{"compound": "ordered Cd0.5Zn0.5AlGaO4", "space_group": "C2/m, #12", "method": "DFT-PBE", "E_f [eV per atom]": -2.0}
{"compound": "C", "space_group": "R-3m, #166", "system": "two-dimensional crystal, 1 layer", "lab value": "C (graphene, P63/mmc): work function = 4.31 eV (monolayer, film, 300 K, scanning Kelvin probe microscopy with gold-calibrated tip)", "method": "DFT (LDA)", "WF [eV]": 4.5}